Relaxed structures from a DFT study of Er on Nb's site in LiNbO3 (R3c)

They can include metastable forms and reference structures, such as a clean host or a free molecule. Learned potentials proposed many of the starting structures, and made any amorphous part.

A periodic cell (ErLi16Nb15O48, charge -1, net moment 1 μB), relaxed in DD-RSH-CAM with forces of up to 0.16 eV/Å left:
80
Lattice="-5.1376 -8.8986 0 -10.2753 0 0 -5.1376 -2.9662 -9.2559" pbc="T T T"
Nb -12.896 -10.359 -8.556
Nb -17.969 -10.337 -8.569
Nb -15.401 -5.977 -8.569
Nb -10.258 -5.94 -8.555
O -9.337 -10.475 -7.799
O -14.676 -4.494 -7.779
O -6.869 -2.856 -7.79
O -14.525 -10.592 -7.675
O -17.345 -8.834 -7.675
O -14.407 -7.261 -7.67
O -9.264 -7.227 -7.673
O -11.904 -6.202 -7.699
O -6.76 -6.161 -7.674
O -9.705 -4.414 -7.653
O -11.88 -2.772 -7.661
O -12.242 -8.883 -7.636
Li -12.769 -4.528 -7.089
Li -15.422 -8.869 -6.957
Li -10.294 -8.875 -6.93
Li -7.767 -4.513 -6.927
Er -5.226 -2.967 -6.355
Nb -12.836 -7.372 -6.216
Nb -7.716 -7.405 -6.221
Nb -10.298 -2.939 -6.236
O -16.022 -10.309 -5.351
O -8.705 -8.703 -5.35
O -8.403 -5.934 -5.361
O -13.482 -5.833 -5.387
O -11.371 -4.211 -5.369
O -11.003 -10.122 -5.273
O -13.857 -8.673 -5.329
O -16.368 -7.632 -5.335
O -11.243 -7.539 -5.331
O -6.305 -4.457 -5.268
O -8.709 -3.188 -5.348
O -13.557 -2.986 -5.193
Li -5.157 -5.93 -4.653
Li -12.849 -10.329 -4.608
Li -7.615 -10.221 -4.572
Li -10.204 -5.997 -4.566
Nb -10.314 -8.979 -3.938
Nb -15.389 -8.882 -3.927
Nb -7.636 -4.465 -3.93
Nb -12.783 -4.471 -3.849
O -6.754 -9.156 -3.058
O -9.372 -4.724 -3.075
O -4.196 -4.636 -3.091
O -4.112 -1.336 -3.056
O -11.898 -9.105 -2.957
O -14.809 -7.359 -3.037
O -9.668 -7.369 -3.046
O -11.851 -5.809 -3.02
O -6.735 -5.768 -2.952
O -7.096 -2.922 -3.036
O -9.254 -1.274 -3.046
O -12.173 -2.995 -2.92
Li -7.75 -7.449 -2.361
Li -12.809 -7.435 -2.265
Li -10.226 -3.039 -2.312
Li -5.135 -2.977 -2.29
Nb -10.222 -5.958 -1.665
Nb -5.152 -5.944 -1.603
Nb -7.708 -1.486 -1.597
Nb -2.557 -1.474 -1.594
O -8.353 -8.845 -0.784
O -13.762 -6.134 -0.784
O -8.711 -2.812 -0.774
O -13.466 -8.868 -0.735
O -11.279 -7.219 -0.739
O -6.119 -7.22 -0.703
O -8.626 -6.167 -0.731
O -10.857 -4.424 -0.75
O -5.733 -4.403 -0.731
O -3.58 -2.762 -0.703
O -11.225 -1.693 -0.719
O -6.087 -1.723 -0.713
Li -15.381 -8.913 -0.086
Li -10.319 -8.89 -0.046
Li -7.693 -4.451 -0.005
Li -12.803 -4.447 -0.019
